Computed values

L10-ordered iron platinum, biaxially strained by -1% in the (001) plane; DFT-r2SCAN; magnetic moment per atom: 1.75 μB/atom; vs experiment: unstrained FePt (P4/mmm): net moment = 1.7 μB/atom
NiFeCu₂O₄ (P2/c, No. 13); PBE+U; magnetic moment per atom: 0.75 μB/atom
AlPtCoTi (Pmmm, No. 47); revPBE; magnetic moment per atom: 0.30 μB/atom
L12 Pt3Mn (Pm-3m); DFT-PBEsol; magnetic moment per atom: 1.05 μB/atom; vs experiment: saturation moment per atom = 1.01 μB
Mn₃GeC (Pm3̄m, No. 221); DFT-PBE; magnetic moment per atom: 0.58 μB/atom
Ni₂PtCoFe₄ (P4/mmm, No. 123); DFT-r2SCAN; magnetic moment per atom: 1.93 μB/atom
Ni₂MnP (Fm3̄m, No. 225); DFT-PBEsol; magnetic moment per atom: 0.95 μB/atom
NiCoRu (C2/m, No. 12), uniaxially strained by +1.5% along [010]; DFT-r2SCAN; magnetic moment per atom: 1.02 μB/atom
CrAgSeTe (R3m, No. 160), biaxially strained by -1.5% in the (0001) plane; DFT-PBEsol; magnetic moment per atom: 0.75 μB/atom
MnLiAs (P4/nmm, No. 129), biaxially strained by +0.5% in the (001) plane; rSCAN; magnetic moment per atom: 0.00 μB/atom
NiAg (Cmmm); DFT-PBEsol; magnetic moment per atom: 0.09 μB/atom
MnMoS3 (P21/m), on the lattice of TiMoS3; DFT-HSE06; magnetic moment per atom: 0.78 μB/atom
PdNiMn₂ (Pmmm, No. 47), lattice parameters set to Mn₂PtPd values; DFT-PBE; magnetic moment per atom: 0.00 μB/atom
Co₃W (Pm3̄m, No. 221); DFT-PBE; magnetic moment per atom: 0.19 μB/atom
ZrV (Pm3̄m, No. 221), uniaxially strained by +2.4% along [001]; DFT-PBEsol; magnetic moment per atom: 0.00 μB/atom
FeTa₅B₄ (P3̄m1, No. 164); DFT-PBE; magnetic moment per atom: 0.18 μB/atom
RhCo (R-3m), at 8 GPa; DFT-PBEsol; magnetic moment per atom: 0.96 μB/atom
LaCeBr6 (P-6), -1.5% uniaxial strain along [0001]; PBE+D3; magnetic moment per atom: 0.12 μB/atom
Ba4CoTaO8 (Cmmm); PBE+U; magnetic moment per atom: 0.00 μB/atom
MnTe (manganese(II) telluride) (P6₃/mmc, No. 194), biaxially strained by +1% in the (0001) plane; WC; magnetic moment per atom: 0.00 μB/atom
Fe₄AsP (P4mm, No. 99); SCAN; magnetic moment per atom: 0.00 μB/atom
PtFe₃Li₃O₈ (R3̄m, No. 166); DFT-r2SCAN (remark: not the ground state); magnetic moment per atom: 1.00 μB/atom
MnAu (Pm-3m), on the lattice of MnZn; DFT-PBE; magnetic moment per atom: 1.83 μB/atom
Co₃Ag₂Na₄O₆ (C2/c, No. 15); PBE+U; magnetic moment per atom: 0.20 μB/atom